Computed values

Compound; Symmetry; System; Functional; Result; observed
CaGa2P2; P63/mmc; -; r2SCAN meta-GGA; bulk modulus 71 GPa; -
potassium scandium molybdate; P3̄m1, no. 164; -; AMSET (on r2SCAN's bands); "mobility of electrons in the photodiode 7.2 cm²/(V s); mobility of holes in the photodiode 2.8 cm²/(V s)"; -
zinc tantalate; Imm2, no. 44; -; HSE06 hybrid DFT; computed band gap 4.50 eV; ZnTa2O6 (Pbcn): band gap 4.36 eV
Y₃ScS₆; Pnnm, no. 58; -; r2SCAN meta-GGA; "lattice thermal conductivity along a at 300 K by the Boltzmann equation in r2SCAN 1.31 W/(m K); lattice thermal conductivity along b at 300 K by the Boltzmann equation in r2SCAN 1.56 W/(m K); lattice thermal conductivity along c at 300 K by the Boltzmann equation in r2SCAN 3.76 W/(m K); free path beyond which half of the heat is carried at 300 K by the Boltzmann equation in r2SCAN 15.4 nm; mean lattice thermal conductivity with one isotope of each element at 300 K by the Boltzmann equation in r2SCAN 2.22 W/(m K); share of the heat-carrying phonons' scattering that is by four-phonon collisions at 300 K by the Boltzmann equation in r2SCAN 7.0 %"; -
PbTe₃; P2₁/m, no. 11; (103̄) facet; r2SCAN+rVV10; surface energy 0.30 J/m2; -
BiCu₃O₆; Cmmm, no. 65; -; r2SCAN meta-GGA; energy of formation -0.72 eV/atom; -
ZnBe2Se3; Imm2; -; r2SCAN+rVV10; "density 4.74 g/cm³; energy above competing phases 13 meV/atom; cohesive energy 3.82 eV/atom"; -
TaNbO₂N₂; C2/m, no. 12; -; r2SCAN meta-GGA; electronic permittivity by r2SCAN 7.26; -
Ta2Au; P42/mnm; -; r2SCAN meta-GGA; energy of formation -0.08 eV/atom; -
LiSc₂Pt₂; Immm, no. 71; -; r2SCAN meta-GGA; "density 9.15 g/cm³; energy above competing phases 29 meV/atom; cohesive energy 5.24 eV/atom; states at Fermi level 0.56 per eV per atom"; -
columbite-type cadmium metatantalate; -; -; HSE06 hybrid DFT; lattice thermal conductivity in its best direction at 300 K by the Boltzmann equation in HSE06 4.51 W/(m K); -
V3Fe; Pm-3n; -; DFT (PBEsol); energy of formation -0.20 eV/atom; -
Sr₄Sn₃O₁₀; I4/mmm, no. 139; -; r2SCAN+rVV10; "shear modulus 89 GPa; Young's modulus 223 GPa"; -
CuCdVO₄; Cmcm, no. 63; -; strained cells' levels (r2SCAN, without spin-orbit coupling); electrons' deformation potential 1.6 eV; -
tetragonal lanthanum vanadate; I4₁/amd, no. 141; -; r2SCAN meta-GGA; static permittivity 12.0; -
LuMn₆Ge₆; P6/mmm, no. 191; -; r2SCAN meta-GGA; bulk modulus 137 GPa; -
Ti2V2C3; C2/m; anion: C; r2SCAN meta-GGA; energy of hydrolysis to CH4 -2.46 eV per H₂O; -
Mg₄Pt₂GaGe; P6̄m2, no. 187; -; r2SCAN meta-GGA; "logarithmic mean energy of the phonons that couple in r2SCAN 14.3 meV; product of λ and the phonons' mean square energy in r2SCAN 76 meV²"; -
Sc₂Mg₃; I4/mmm, no. 139; -; r2SCAN+rVV10; "density 2.35 g/cm³; energy above competing phases 10 meV/atom; cohesive energy 2.80 eV/atom; states at Fermi level 0.72 per eV per atom"; -
ilmenite magnesium metastannate; -; -; HSE06 hybrid DFT; "lattice thermal conductivity along a at 300 K by the Boltzmann equation in HSE06 13.26 W/(m K); lattice thermal conductivity along b at 300 K by the Boltzmann equation in HSE06 13.26 W/(m K); lattice thermal conductivity along c at 300 K by the Boltzmann equation in HSE06 12.06 W/(m K); free path beyond which half of the heat is carried at 300 K by the Boltzmann equation in HSE06 85.9 nm; mean lattice thermal conductivity with one isotope of each element at 300 K by the Boltzmann equation in HSE06 13.16 W/(m K); share of the heat-carrying phonons' scattering that is by four-phonon collisions at 300 K by the Boltzmann equation in HSE06 3.6 %"; MgSnO3 (phase not stated): thermal conductivity 0.0761 W/(cm K) (317.3 K, bulk density 5.18 g/cm3, water absorption 0.26%)
SrHgAl; Imm2, no. 44; -; r2SCAN meta-GGA; "shear modulus 31 GPa; Young's modulus 77 GPa"; -
CuPt₂S₄; P2/m, no. 10; -; r2SCAN meta-GGA; computed band gap 0.26 eV; -
CaMg₂Bi₂; P3̄m1, no. 164; temperature: 300; DFT (PBEsol); "lattice thermal conductivity in its best direction at 300 K by the Boltzmann equation in PBEsol 4.15 W/(m K); mean lattice thermal conductivity with one isotope of each element at 300 K by the Boltzmann equation in PBEsol 3.95 W/(m K); share of the heat-carrying phonons' scattering that is by four-phonon collisions at 300 K by the Boltzmann equation in PBEsol 14.3 %; free path beyond which half of the heat is carried at 300 K by the Boltzmann equation in PBEsol 39.2 nm; lattice thermal conductivity along a at 300 K by the Boltzmann equation in PBEsol 3.81 W/(m K); lattice thermal conductivity along b at 300 K by the Boltzmann equation in PBEsol 3.81 W/(m K)"; thermal conductivity 2.91 W/(m K) (polycrystal, 295 K, less the electrons' part, measured total less Wiedemann-Franz electronic part)
Li3Pd4; I4/mmm; -; r2SCAN+rVV10; net moment 0.00 μB/atom; -